I1 In1 in Cmcm, No. 63
functional: r²SCAN
computed VBM–CBM gap: 1.52 eV

Cd1 Hg2 Ni1 Pb2 in R-3m, No. 166, (11-20) surface, 7.0 Å film
functional: GGA-PBE
computed VBM–CBM gap: 0.00 eV

C5 Si4 Ti1 in Imm2, No. 44
functional: GFN1-xTB (tight binding)
computed VBM–CBM gap: 0.92 eV

Ge1 N4 Si2 in P2_1/m, No. 11, (010) surface, 5.9 Å film
functional: HSE06@PBE
computed VBM–CBM gap: 2.96 eV

Lu1 Ru2 Si2 in I4/mmm, No. 139, (100) surface, 4.2 Å film
functional: GGA-PBEsol
computed VBM–CBM gap: 0.00 eV

MnBi2Te4 in R-3m, sheet, 2 layers
functional: optB88-vdW
computed VBM–CBM gap: 0.78 eV
expt.: MnBi2Te4 (R-3m): band gap = 0.06 eV (film, 2 layers, 7 eV laser ARPES)

O3 Sr1 Ti1 in R3m, No. 160
functional: r²SCAN
computed VBM–CBM gap: 2.41 eV
expt.: O3 Sr1 Ti1 (Pm-3m): band gap = 3.2 eV (powder, photoelectrochemical photocurrent spectrum)

Mg3 S1 Te2 in P-3m1, No. 164, (11-20) surface, 10.0 Å film
functional: HSE
computed VBM–CBM gap: 1.20 eV

C2 Hf1 Ta1 in R-3m, No. 166, (11-20) surface, 4.8 Å film
functional: GGA-PBEsol
computed VBM–CBM gap: 0.00 eV

C in Fd-3m, No. 227, (111) surface, 10.3 Å film, hydrogen-capped
functional: LDA
computed VBM–CBM gap: 2.82 eV
expt.: bulk C (diamond, Fd-3m): band gap = 5.47 eV

O5 Ta2 in Pmmn, No. 59
functional: GGA-PBEsol
computed VBM–CBM gap: 2.01 eV
expt.: O5 Ta2 (phase not stated): band gap = 3.85 eV (crystalline)

Ge2 Si6 V1 W3 in C2/m, No. 12, (100) surface, 3.9 Å film
functional: GGA-PBE
computed VBM–CBM gap: 0.00 eV

Al4 Au1 Pd1 in R-3m, No. 166, (11-20) surface, 6.4 Å film
functional: PW91
computed VBM–CBM gap: 0.00 eV

SnGe2SeTe2 in P3m1
functional: GGA-PBE
computed VBM–CBM gap: 0.50 eV

Bi8 In1 Li1 Te14 in P2/m, No. 10
functional: PBE+D3(BJ)
computed VBM–CBM gap: 0.00 eV

Ba1 Cl1 Sb1 in Cc, No. 9
functional: HSE
computed VBM–CBM gap: 0.88 eV

alpha-quartz GeO2 in P3221, (0001) surface, 11.4 Å film
functional: HSEsol
computed VBM–CBM gap: 5.50 eV
expt.: bulk GeO2 (hexagonal, quartz type, P3121): band gap = 6.6 eV

N3 Ti2 Zr1 in I4/mmm, No. 139, (110) surface, 6.5 Å film
functional: r²SCAN
computed VBM–CBM gap: 0.00 eV

Pt2S2TeSe, sheet
functional: optB88-vdW
computed VBM–CBM gap: 1.10 eV

Mg1 N1 Se3 in R-3, No. 148, 2D form, 2 layers
functional: LDA
computed VBM–CBM gap: 0.00 eV

Al1 Co2 Si2 in P-3m1, No. 164, (0001) surface, 18.5 Å film
functional: GGA-PBE
computed VBM–CBM gap: 0.00 eV

Al1 N1 in Fm-3m, No. 225
functional: HSE06@PBE
computed VBM–CBM gap: 5.98 eV
expt.: Al1 N1 (phase not stated): band gap = 6.0 eV (gate dielectric)

Ga6BiPO14 in R3m
functional: LDA
computed VBM–CBM gap: 0.79 eV

In1 Se1 in R3m, No. 160, 2D form, 3 layers
functional: HSE06@PBE
computed VBM–CBM gap: 1.38 eV
expt.: In1 Se1 (gamma, layered, R3m): optical gap = 1.69 eV (few layers, 3 layers, 300 K, photoluminescence)

Ag2 Br1 Cl2 Li1 in P3m1, No. 156, (11-20) surface, 3.8 Å film
functional: LAK
computed VBM–CBM gap: 3.16 eV

Br1 Cl2 Na3 in C2/m, No. 12
functional: WC
computed VBM–CBM gap: 4.44 eV

Al2 Ga1 In2 P5 in R3m, No. 160, (11-20) surface, 8.0 Å film
functional: r²SCAN0
computed VBM–CBM gap: 2.85 eV

monoclinic HfO2 in P2_1/c, No. 14
functional: HSE06@PBE
computed VBM–CBM gap: 5.83 eV
expt.: band gap = 5.9 eV

Br2 Ga1 Ni1 S2 in Pmm2, No. 25, 2D form, 1 layer
functional: HSE
computed VBM–CBM gap: 0.00 eV

O2 Te1, thin (001)-oriented layer, about 9 Å thick, with Se for the outermost Te
functional: HSE06@PBE
computed VBM–CBM gap: 3.81 eV

Cs4 Se1 Te5 in Cm, No. 8
functional: GGA-PBE
computed VBM–CBM gap: 0.49 eV

As2 In3 P1 in P3m1, No. 156
functional: HSE06+D3(BJ)
computed VBM–CBM gap: 0.49 eV
expt.: As2 In3 P1 (alloy, F-43m): band gap = 0.7 eV (0 K, transmission edge and photoluminescence)